Computed values

Within MACE-MPA-0 (machine-learned potential), Hf₂YN₃ (P-3m1, #164) is found to have a bulk elastic modulus of 227 GPa.
Within r²SCAN+D3(BJ), RhBr₃ (C2/m, #12) (at 1 GPa) is found to have a minimum optical phonon frequency ω_min at the Γ point (imaginary modes negative) of 78.71 cm^-1.
Within r2SCAN, NiCoZrSi₂ (I-4m2, #119) (+1% strain applied along the [001] axis) is found to have a DOS within ~0.2 eV of E_F of 0.400 states/eV per atom, a spin polarization near E_F of 7.10 %, a largest single-site spin moment (m_max) of 0.969 μ_B, a ΔE vs. the undeformed cell of 0.987 meV atom⁻¹ and a σ (uniaxial, tension positive) of 2.203 GPa.
Within r2SCAN, ordered Ge₀.₄Sn₀.₆ (Imma, #74) is found to have a bulk elastic modulus of 51 GPa.
ordered AuAl₀.₅Ga₀.₅S₀.₅Se₁.₅ (P1, #1) was studied in PBEsol, where its bulk elastic modulus equals 48 GPa.
Within PBEsol, HfSi2Ge3N8 (C2/m) is found to have a V/N of 10.0 Å³ per atom.
LiHg2TlSe2S2 (C2) was studied in HISS, where its V/N equals 26.0 Å³ per atom.
Within PBEsol, La₂O₂S (Pnnm, #58) is found to have an E_f of -3.14 eV atom⁻¹. When La2O2S (P-3m1) is measured, the formation enthalpy is -1724 kJ/mol (powder, average of compiled experimental values).
Within r²SCAN+D3(BJ)-ATM, Ga₂CaS₂Te₂ (C2, #5) is found to have a directionally averaged hole effective mass (harmonic mean) of 0.505 m_0.
In₂Zn₂MgO₆ (R3m, #160) was studied in BEEF-vdW, where its calculated min. direct gap equals 0.906 eV.
Within r2SCAN, Al₅In₂P₄As₃ (R3m, #160) is found to have a V/N of 23.0 Å³ per atom.
ordered In₀.₂Ga₀.₈P₀.₄As₀.₆ (R3m, #160) (+1.2% (0001) biaxial strain) was studied in r2SCAN, where its V/N equals 23.3 Å³ per atom.
Within MACE-MPA-0 (machine-learned potential), ordered ZnS₀.₄Se₀.₆ (Imm2, #44) (+2.4% strain applied along the [010] axis) is found to have a V/N of 22.5 Å³ per atom.
Within r²SCAN+rVV10, ordered AgInS₀.₅Se₁.₅ (C2, #5) is found to have a V/N of 26.4 Å³ per atom.
BiTiLaO₆ (P312, #149) was studied in SCAN, where its E_f equals -2.56 eV atom⁻¹.
SrHfF6 (R-3m) was studied in r2SCAN (remark: without LO-TO splitting), where its top zone-centre optical mode equals 622 cm^-1.
Within mBJ, ordered In₀.₇₅Ga₀.₂₅As₀.₂₅P₀.₂₅Sb₀.₅ (Cm, #8) (-0.5% (001) biaxial strain) is found to have a calculated min. direct gap of 0.189 eV.
Bi₄O₂S₂TeSe (Cm, #8) was studied in r²SCAN+D3(BJ), where its calculated min. direct gap equals 1.063 eV.
ordered Ta₀.₅Nb₀.₅Si₂ (Cm, #8) was studied in WC, where its DOS within ~0.2 eV of E_F equals 0.559 states/eV per atom.
Within PBEsol, AlB2-type Zn₂Sc is found to have a V/N of 16.6 Å³ per atom.
Within PBEsol, RbLiZrF6 (P312) (on the lattice of RbLiTiF6) (remark: without LO-TO splitting) is found to have a top zone-centre optical mode of 583 cm^-1.
CdMg3ZnS2Te3 (Cm) (-0.8% biaxial strain in the (001) plane) was studied in r2SCAN, where its first-shell Te bond distance (max.) equals 2.830 Å and its strain component in the direction normal to (001) equals 0.919 %.
Within LDA, ordered SnPtS₃Te₀.₅Se₀.₅ (Cm, #8) (remark: doubtful: it includes the strain energy of another functional's geometry) is found to have an E_f of -0.47 eV atom⁻¹.
Within PBEsol, VCsOBrCl₃ (P1, #1) (-2% (100) biaxial strain) is found to have a ΔE vs. the undeformed cell of 0.961 meV atom⁻¹ and a mean biaxial stress (tension positive) of -0.292 GPa.
GaAlSSe₂ (R3m, #160) was studied in rVV10, where its bulk elastic modulus equals 40 GPa.
KBiS2 (R3m) was studied in PBEsol, where its E_f equals -0.82 eV atom⁻¹.
In₂RbKAs₂O (Cm, #8) (shear strain of +1.5% between the [010] and [100] directions) was studied in PET-MAD-S 1.6 (machine-learned potential), where its ΔE vs. the undeformed cell equals 0.362 meV atom⁻¹ and its shear stress equals 0.286 GPa.
Mg3Cd3Zn4Sn2 (I4/mmm) was studied in BLYP, where its DOS within ~0.4 eV of E_F equals 0.348 states/eV per atom.
Within r²SCAN+D3(BJ)-ATM, NbIr3 (Pm-3m) (+1% uniaxial strain along [110]) is found to have a DOS within ~0.2 eV of E_F of 0.347 states/eV per atom, an average Fermi velocity of 6.563 10⁵ m/s, a ΔE vs. the undeformed cell of 2.586 meV atom⁻¹ and a σ (uniaxial, tension positive) of 5.514 GPa.
CuAu₃ (I4/mmm, #139) (-2.4% (100) biaxial strain) was studied in EAM (force field), where its ΔE vs. the undeformed cell equals 3.542 meV atom⁻¹ and its mean biaxial stress (tension positive) equals -1.841 GPa.
Within r2SCAN, GaBa₂O₃Br (P4/nmm, #129) is found to have a minimum optical phonon frequency ω_min at the Γ point (imaginary modes negative) of 34.18 cm^-1, an orientationally averaged electronic relative permittivity ε_r,∞ of 3.963, a long-wavelength index of refraction (isotropic average) of 1.991 and a n_e − n_o of -0.074.
Sr2SnPbSi (Pm) (+2.4% biaxial strain in the (010) plane, other dimensions held) was studied in r2SCAN (remark: without LO-TO splitting), where its top zone-centre optical mode equals 266 cm^-1.